Crystal & Space group & System & Theory & Remark & Calculated band gap E_g [eV] & measured \\
\hline
AgAuN4Te2 & #2 & +1.5% [010] uniaxial strain, lateral dimensions fixed & HSE06+D3 & doubtful: a control may not isolate what it is meant to, or may not be quite as described & 0.67 & - \\
HfSnSe2Te2 & #12 & - & HSE06 & - & 0.00 & - \\
Hf2IrCo3 & #166 & - & HISS & - & 0.00 & - \\
irarsite (IrAsS) & #198 & - & r2SCAN & - & 1.88 & - \\
ZrGeO4 & #88 & - & HSE06@PBE & - & 5.96 & - \\
wurtzite BP & - & uniaxial strain ∥ [0001]: -3.6% & QSGW & - & 1.86 & unstrained BP (phase not stated): band gap 2.1 eV (approximate value) \\
ordered Sc0.5In0.25Ga0.25N & #65 & under biaxial strain of +2.4% in the (100) plane & PBEsol & - & 0.21 & - \\
ordered AlP0.25As0.75 & #115 & - & HSE06 & - & 2.00 & - \\
Cs2PdTe2 & #71 & - & optB88-vdW & - & 0.78 & - \\
ordered Zr0.5Ti0.5Al3 & #187 & - & r2SCAN & - & 0.00 & - \\
ordered RbNa0.5Li0.5S & #115 & - & AM05 & - & 2.76 & - \\
ordered Zr0.5Ti0.5NbSi & #99 & - & HSE06 & - & 0.00 & - \\
thortveitite-type In2Ge2O7 & - & under biaxial strain of +1.5% in the (001) plane, other dimensions fixed & GAM & - & 1.62 & unstrained In2Ge2O7 (C2/m): band gap 4.43 eV \\
Cu2Au2Ag & #15 & under biaxial strain of +0.75% in the (001) plane & r2SCAN & - & 0.00 & - \\
F & #176 & under 1 GPa & HSE06+D3 & - & 6.63 & - \\
W2NbC2Si & #38 & - & HSE06 & - & 0.00 & - \\
Al4TiGeO10 & #38 & in the Al4HfTiO10 lattice & PBEsol & - & 3.26 & - \\
B20 RuSi & - & under biaxial strain of +2.25% in the (001) plane & HSE06 & - & 0.57 & unstrained RuSi (P213): band gap 0.26 eV (electrical transport) \\
Hg3In3As2PSe3 & #8 & under biaxial strain of +4.5% in the (010) plane & HSE06 & - & 0.00 & - \\
BaCaCu & #129 & in the BaCaZn lattice & PBEsol & - & 0.00 & - \\
Al3PSb2 & #156 & uniaxial strain ∥ [0001]: -0.8% & HSE06 & - & 0.92 & - \\
Na2YAgI2Br4 & #1 & - & PBEsol & - & 2.99 & - \\
cinnabar-type HgTe & - & under biaxial strain of -1% in the (11-20) plane & HSE06 & - & 1.22 & unstrained HgTe (F-43m): band gap 0 eV (a semimetal, at an unstated temperature) \\
Sn2GePb2 & R-3m & - & HSE06 & - & 0.00 & - \\
Nb2Mo4CuPt & #47 & - & r2SCAN & - & 0.00 & - \\
Nb2Pd3 & #71 & uniaxial strain ∥ [010]: +3% & LDA & - & 0.00 & - \\
ordered RbMg0.5Zn0.5F3 & #225 & - & DSH & - & 11.92 & - \\
Cu2SiSe3 & #44 & in the Cu2SiS3 lattice & HSE06 & - & 0.75 & - \\
YNaSSe & Cmm2 & on the lattice of YAgSSe & DD-r2SCANH & - & 3.44 & - \\
Ba3Sr & Cmmm & - & HSE06 & - & 0.00 & - \\
RbAgZnS2 & #15 & in the RbNaZnS2 lattice & HSE06 & - & 2.06 & unstrained RbAgZnS2 (alloy, I4/mmm): band gap 2.05 eV (UV-vis diffuse reflectance) \\
RbKPtC2 & #156 & - & evGW0@r2SCAN & - & 1.69 & - \\